[GGA-PBEsol] tetragonal Mg2Sn2STe3 (space group P4mm): mean atomic volume = 26.9 Å³ per atom
[WC] tetragonal MgCu2WN4 (space group I-42m): enthalpy of formation = -0.30 eV atom⁻¹
[r²SCAN] orthorhombic LaSc3O6 (space group Imm2), biaxial ε_∥ = -0.5%, (010) plane: electron band mass = 2.12 m_e
[HSE06] orthorhombic InGa4P2As3 (space group Imm2), biaxial ε_∥ = -4.5%, (001) plane: calculated smallest valence-to-conduction band gap at the same k-point = 1.635 eV, strain energy = 38.78 meV per atom, avg. in-plane stress (+ = tension) = -6.575 GPa
[TM] Y4PtAl3 (space group Pmm2): calculated bandgap = 0.00 eV
[WC] tetragonal RbSbV2O6 (space group I-42m): magnetization M = 0.18 μ_B/atom
[HSE06+D3(BJ)] C10H8I2N2Pt (space group C2/c) (remark: doubtful): electron band mass = 2.68 m_e
[BEEF-vdW] BaBi2 (space group C2/m): E − E(P21/m) = 65.56 meV per atom
[HLE16] N (space group C2/m): electron band mass = 3.13 m_e
[SevenNet-0 (machine-learned potential)] TaTi4W5 (space group P4/mmm): elastic constant C44 = 38.89 GPa, ν_H = 0.411, speed of sound (longitudinal, polycrystalline) = 4.478 km/s, transverse acoustic velocity v_T in polycrystalline form = 1.743 km/s, θ_D^el = 233.3 K
[HSE12] Zr5Co (space group Cmmm): electronic DOS in a window of about ±0.2 eV centered on the Fermi energy = 0.802 states/eV per atom
[GGA-PBEsol] Ba2HgP2 (space group Cmc21): enthalpy of formation = -0.88 eV atom⁻¹
[AM05] tetragonal Ti4CrMoFe2 (space group P4/mmm): calculated bandgap = 0.00 eV
[GGA-PBEsol] orthorhombic CSi5 (space group C222), biaxial ε_∥ = +3%, (010) plane: mean atomic volume = 16.8 Å³ per atom
[WC] tetragonal CsAgCdTe2 (space group I-4m2): calculated bandgap = 0.85 eV
[BLYP] rhombohedral MgCdZn5O7 (space group R3m), P = 5 GPa: calculated smallest valence-to-conduction band gap at the same k-point = 0.699 eV
[r²SCAN] hexagonal Nb4GaC2P (space group P-6m2), P = 1.5 GPa: unit cell dimension a = 3.230 Å, unit-cell edge length c = 12.37 Å, mass density = 7.371 g/cm3, average nearest-neighbor distance ⟨d_NN⟩ = 2.317 Å, minimum first-shell coordination distance d_min of C = 2.180 Å, longest C–X distance (X = first-shell neighbor) = 2.230 Å
[LDA] monoclinic La3Ru2Pb3 (space group C2/m) (remark: doubtful: it includes the strain energy of another functional's geometry): enthalpy of formation = -0.41 eV atom⁻¹
[rMS-RPBEl] tetragonal Sn3Si (space group I-42d): enthalpy of formation = 0.19 eV atom⁻¹
[GAM] triple perovskite Ba3CoNb2O9, shear strain of +6.75% between the [0001] and [11-20] directions: magnetization M = 0.20 μ_B/atom; vs measured: unstrained Ba3CoNb2O9 (P-3m1): saturation moment per atom = 0.1 μB (powder, in a saturating field, 0.5 K, SQUID magnetometry)
[optB88-vdW] monoclinic Bi4Te4SeS (space group P2/m), uniaxially strained by -0.75% along [010]: calculated bandgap = 0.39 eV
[PET-MAD-S 1.6 (machine-learned potential)] MgIn2Se2Te2 (space group C2): lowest zone-centre optic mode frequency (negative when imaginary) = 57.01 cm-1
[PET-OMat-S (machine-learned potential)] trigonal CoNi2Al3 (space group P-3m1): incompressibility = 160 GPa
[r2SCAN+D3(BJ)] rhombohedral WS2 (space group R-3m): mean atomic volume = 18.0 Å³ per atom; vs measured: WS2 (R3m): volume = 17.74 Å³/atom (diffraction)
[optB88-vdW] monoclinic Ge2ZrF8 (space group C2/m), uniaxially strained by +1% along [010]: calculated smallest valence-to-conduction band gap at the same k-point = 4.427 eV
[HISS] tetragonal Hf4N2O5 (space group I4cm) (remark: without LO-TO splitting): ω_max(Γ) = 816 cm-1
[CAM-B3LYP] triclinic C28H14Cl2N4 (space group P-1), biaxial ε_∥ = +1.5%, (001) plane (remark: doubtful: the k-mesh, or the interpolation on it, may be too coarse): calculated bandgap = 1.66 eV
[HSE06+D3(BJ)] TaRe3Se6Te2 (space group P-6m2): electronic DOS in a window of about ±0.4 eV centered on the Fermi energy = 0.550 states/eV per atom, maximum local spin moment = 0.013 μB
[MACE-MPA-0 (machine-learned potential)] monoclinic KHgTe (space group C2/m): lowest zone-centre optic mode frequency (negative when imaginary) = 33.38 cm-1
[GGA-PBEsol] orthorhombic Hf2Zr4FeSn2 (space group Amm2): mean atomic volume = 20.5 Å³ per atom
[GGA-PBEsol] Cu2ZnSiS4 (space group Pmn21), +0.75% uniaxial strain along [001]: threshold energy for strong absorption (10 per micrometer) = 2.815 eV, spectral reflectance at 589 nm = 27.43 %, real refractive index (589 nm) = 3.195, absorption index k at 589 nm = 0.113, real refractive index (193 nm) = 2.441, absorption index k at 193 nm = 1.894
[rVV10] tetragonal Br (space group I4/mmm): mass density = 4.527 g/cm3, average nearest-neighbor distance ⟨d_NN⟩ = 2.889 Å, unit cell dimension a = 2.889 Å, unit-cell edge length c = 7.021 Å, d_min(Br–any atom) = 2.889 Å; vs measured: Br (solid, Cmce): density = 4.1 g/cm³ (solidified)